Computed values

Compound	Space group	Case	Functional	Remark	Result	experimental value
As1 In3 P1 Sb1(010) surface	Cm	6.5 Å slab	PET-MAD-S 1.6 (machine-learned potential)	-	surface energy 0.6 J/m²	-
anatase-type ZrO2	I41/amd	(001) surface, 13.3 Å film	optB88-vdW	-	surface energy 1.4 J/m²	ZrO2 (phase not stated): mean surface energy 0.6 J/m²
Nb1 S2 Se2 W1	P3m1	Cl-on-Se substitution (next to 3 Nb), dopant: Cl, 25%	GFN1-xTB (tight binding)	-	N(E) within ~0.4 eV of E<sub>F</sub> 0.455 states/eV per atom	-
parascandolaite (KMgF<sub>3</sub>)	-	Bi-on-Mg substitution, 1/7 substitution	PBE	-	a-axis length 4.167 angstrom; mean dopant-site bond length (CN = 6) 2.374 angstrom; atomic volume change ΔΩ/Ω<sub>0</sub> 8.767 %	-
InGa3Se2S2	P3m1	Sb substituting for Se (site 1 of 2), 1 in 8	PBE+D3(BJ)	-	calculated largest E<sub>g</sub> near the Fermi energy 0.297 eV; calculated electronic gap between occupied and empty levels 0.000 eV	-
F4 V1	P2<sub>1</sub>/c	2D form, layer count 1	PBE+D3(BJ)	-	calculated bandgap energy 0.6 eV	-
ordered Hf<sub>0.25</sub>Zr<sub>0.75</sub>Mn<sub>2</sub>	P3m1	-	PBEsol	-	calculated density 8.990 g/cm^3; mean NN distance 2.550 angstrom; a-axis length 4.852 angstrom; lattice parameter c 8.079 angstrom; mean interatomic distance between zirconium and its 16 nearest neighbouring atoms 2.894 angstrom; mean interatomic distance between hafnium and its 16 nearest neighbouring atoms 2.889 angstrom	-
bismuthinite (Bi<sub>2</sub>S<sub>3</sub>)	-	-	PBEsol	-	V/N 24 Å³ per atom	volume 25.35 Å³/atom (diffraction)
PaSO	F-43m	(110) surface, 8.4 Å film	r2SCAN	-	N(E) within ~0.2 eV of E<sub>F</sub> 1.674 states/eV per atom	-
InTe	-	sheet	PBEsol	-	valence band maximum below the vacuum level 5.2 eV	-
Mn1 Ni1 Se2	R3m	-	rev-vdW-DF2	-	a-axis length 3.810 angstrom; lattice parameter c 18.71 angstrom; calculated density 5.750 g/cm^3; mean NN distance 2.363 angstrom; average interlayer spacing 6.237 angstrom	-
Mo1 S1 Se3 Ti1	P3m1	neutral Ti monovacancy (next to 6 Se), cell size N<sub>atoms</sub> = 36	vdW-DF-cx	-	N(E) within ~0.4 eV of E<sub>F</sub> 0.291 states/eV per atom	-
HfZrN2	P-1	neutral N vacancy (next to 4 Hf and 2 Zr), 32-atom cell	r2SCAN	-	N(E) within ~0.4 eV of E<sub>F</sub> 0.315 states/eV per atom	-
Ba2 Cl1 P1(11-20) surface	R-3m	4.6 Å slab	PBE	-	valence band maximum below the vacuum level 3.0 eV	-
B2 Hg3 O6	R-3c	2D form, 2 monolayers	LDA	-	cleavage energy E<sub>cl</sub> 0.9 J/m²	-
Ag1 Ga1 Mg2 S2 Se2	Pmn2<sub>1</sub>	-	WC	doubtful: it includes the strain energy of another functional's geometry	formation energy per atom -0.9 eV/atom	-
NiCuSe2S2	P2/m	(110) surface, 11.6 Å film	PBEsol	-	surface energy 0.3 J/m²	-
Al2 As2 Ga1 Sb1(100) surface	I-4m2	4.2 Å slab	PBE	-	valence band maximum below the vacuum level 5.1 eV	-
VSe2	P-3m1	sheet, 4 layers	rev-vdW-DF2	not the ground state	calculated bandgap energy 0.0 eV	-
Al2 N1 P1	R3m	neutral N monovacancy, cell size N<sub>atoms</sub> = 28	PBE	doubtful: the moment doesn't fit the electron count, so bands are partly filled on this k-mesh	net magnetic moment of the simulation cell (spin only) 0.786 μ_B; largest atomic spin magnetic moment 0.039 μ_B	-
Li2GaAlO4	C2/m	-	MACE-MPA-0 (machine-learned potential)	without LO-TO splitting	ω<sub>max</sub>(Γ) 617 1/cm	-
Ge4 Hf1 Si4 V3	C222	-	PBE	doubtful: it includes the strain energy of another functional's geometry	energy of mixing ΔE<sub>mix</sub> (reference states: VSiGe and HfSiGe, both in space group F222) 34.76 meV atom⁻¹	-
BC8 Ge(110) surface	-	7.5 Å slab, dangling bonds saturated with H	PW91	doubtful: it includes the strain energy of another functional's geometry	surface energy γ relative to the bulk crystal and gas-phase H<sub>2</sub> 0.212 J/m²	-
VCoSi	Pnma	(100) surface, 11.8 Å film	WC	doubtful: it includes the strain energy of another functional's geometry	surface energy 3.6 J/m²	-